Calculated properties

Within HSE06, Y2CuTe in R3m (on the lattice of Y2PdTe) is found to have a density of electronic states g(E) within roughly 0.2 eV on either side of the Fermi level of 0.656 states/eV per atom and a Fermi-surface average of v_F of 3.315 10⁵ m/s.
Within TASK, HgSbAs in #160 is found to have a density of electronic states g(E) within roughly 0.2 eV on either side of the Fermi level of 0.203 states/eV per atom and a Fermi-surface average of v_F of 7.896 10⁵ m/s.
V₂NSb in #194 was studied in MS-PBEl, where its density of electronic states g(E) within roughly 0.2 eV on either side of the Fermi level equals 1.048 states/eV per atom.
LaAuGaAl2 in Imm2 was studied in r²SCAN, where its density of electronic states g(E) within roughly 0.2 eV on either side of the Fermi level equals 0.244 states/eV per atom, its intraband plasma frequency ω_p (isotropic average) equals 4.202 eV and its ρ_0λ averaged over transport directions equals 22.37 10⁻¹⁶ Ω m².
Ag₃BiTe₄ in #139 was studied in r²SCAN, where its density of electronic states g(E) within roughly 0.2 eV on either side of the Fermi level equals 0.569 states/eV per atom.
ZrPdGe₂ in #129 was studied in PBEsol (remark: doubtful), where its density of electronic states g(E) within roughly 0.2 eV on either side of the Fermi level equals 0.546 states/eV per atom.
LaIrP in I41md was studied in r²SCAN+rVV10, where its density of electronic states g(E) within roughly 0.2 eV on either side of the Fermi level equals 0.569 states/eV per atom.
SrPbCu2As2 in P-3m1 was studied in PBEsol, where its density of electronic states g(E) within roughly 0.2 eV on either side of the Fermi level equals 0.232 states/eV per atom.
Within HISS, HfTiNi6 in Cmmm is found to have a density of electronic states g(E) within roughly 0.2 eV on either side of the Fermi level of 0.307 states/eV per atom.
Measurements on unstrained Al (Fm-3m) find a plasma energy of 12.5 eV (298 K, intraband Drude strength, optical) and a product of resistivity and mean free path of 7.6 10⁻¹⁶ Ω m² (single crystal, by Fuchs' model, residual resistivity against thickness). Within LDA, Al ([001]–[110] shear strain: +2.25%) is found to have a density of electronic states g(E) within roughly 0.2 eV on either side of the Fermi level of 0.382 states/eV per atom, a Fermi-surface average of v_F of 14.84 10⁵ m/s, an intraband plasma frequency ω_p (isotropic average) of 12.49 eV, a ρ_0λ averaged over transport directions of 5.064 10⁻¹⁶ Ω m², an E_strained − E_unstrained of 1.146 meV per atom and a τ of 1.132 GPa.
VMoNbS₆ in #8 ((001) plane strained biaxially by -1%) was studied in HSE06+D3(BJ), where its density of electronic states g(E) within roughly 0.2 eV on either side of the Fermi level equals 0.042 states/eV per atom, its E_strained − E_unstrained equals 3.185 meV per atom and its mean biaxial stress (tension positive) equals -3.097 GPa.
PdAuCu in #107 (in the PdAuAg lattice) was studied in r²SCAN, where its density of electronic states g(E) within roughly 0.2 eV on either side of the Fermi level equals 0.422 states/eV per atom, its Fermi-surface average of v_F equals 7.464 10⁵ m/s, its intraband plasma frequency ω_p (isotropic average) equals 6.681 eV, its in-plane Drude plasma frequency equals 6.770 eV, its ħω_p,c equals 6.499 eV and its ρ_0λ averaged over transport directions equals 9.397 10⁻¹⁶ Ω m².